Compound	Space group	System	measured	Functional	Result
Ba₃TaTi₂O₉	No. 164	-	-	PBEsol+DMFT	max. long-lived d moment (PM state) 0.202 Bohr magnetons; largest instantaneous d-shell magnetic moment 1.246 Bohr magnetons; quasiparticle mass renormalisation 1.336
Y5N	R-3m	-	-	PET-OMAD-S (machine-learned potential)	K_0 49 GPa
HfZr₃Sb₂P₂	No. 156	-	-	r²SCAN	density of states within about 0.2 eV of the Fermi energy 0.242 states/eV per atom
NbMo4Co	F-43m	on the lattice of NbFe4Co	-	PBEsol	density of states within about 0.2 eV of the Fermi energy 0.960 states/eV per atom; G_VRH 133.6 GPa; E_Hill 374.6 GPa; stiffness matrix element C11 748.5 GPa; stiffness matrix element C12 581.5 GPa; stiffness matrix element C44 183.0 GPa
BaSrLaTaO₆	No. 8	+3% uniaxial strain parallel to [001]	-	HSE06	computed energy band gap 5.12 eV
Ca₃SeTe₂	No. 164	in the Ca₃STe₂ lattice	-	MVS	hole effective mass (harmonic mean over directions) 0.395 m0
cubic zinc(II) selenide	-	R3m starting geometry	volume 22.76 Å³/atom (diffraction)	PET-MAD-S 1.6 (machine-learned potential)	mean atomic volume 22.7 Å³/atom
Zr4S6SeTe	P3m1	-	-	r2SCAN+rVV10	ρ 4.375 g/cc; mean nearest-neighbor separation 2.604 angstrom; unit-cell parameter a 3.723 angstrom; unit-cell parameter c 24.16 angstrom; average distance from the Zr site to its 6 nearest neighbors 2.625 angstrom